DFT results

Crystal & Symmetry & Case & Method & Volume [Å3/atom] & experimental value \\
\hline
ordered WS₀.₅Se₁.₅ & P3̄m1 & at 1 GPa & GFN1-xTB (tight binding) & 18.0 & - \\
SnCSi₂O₈ & Imm2 & - & DFT (PBEsol) & 9.9 & - \\
2H-WSe₂ & - & - & optB88-vdW & 21.4 & volume 20.15 Å³/atom (diffraction) \\
In₂Ga₂Sb₃P & R3m & +4.5% uniaxial strain along [11-20] & r2SCAN+D4 & 29.9 & - \\
W₂SSeTe₂ & P3m1 & -3% biaxial strain in the (0001) plane & r2SCAN+D3(BJ) & 21.1 & - \\
ordered Rb₀.₆Na₀.₄Br & I4/mmm & - & SevenNet-l3i5 (machine-learned potential) & 37.8 & - \\
KLaRuO4 & I4mm & - & DFT (PBE) & 13.9 & - \\
Pd & Fm-3m & -0.5% uniaxial strain along [111] & GFN1-xTB (tight binding) & 15.8 & unstrained Pd (Fm-3m): volume 14.71 Å³/atom (diffraction) \\
ordered Cd₀.₅Hg₀.₅S & R3m & - & r2SCAN meta-GGA & 25.8 & - \\
MgGeN₂ & R3m & at 12 GPa & DFT (PBEsol) & 11.1 & - \\
ordered Mg₀.₅Cd₀.₅C₆ & P6/mmm & at 20 GPa & PET-MAD-S 1.6 (machine-learned potential) & 9.4 & - \\
Mg₂Ge₂N₃Cl₃ & R3 & +3.6% biaxial strain in the (10-10) plane & DFT (PBEsol) & 16.0 & - \\
Mo-Cu compound MoCu & P4/nmm & - & DFT (PBEsol) & 13.7 & - \\
Hf-Ag-Sn compound HfAg₅Sn₂ & Pmm2 & -1% biaxial strain in the (100) plane & DFT (PBEsol) & 18.5 & - \\
B2 ScCd & Pm3̄m & - & r2SCAN meta-GGA & 21.9 & - \\
L10 ZnPd & P4/mmm & - & DFT-LDA & 13.2 & volume 14.06 Å³/atom (diffraction) \\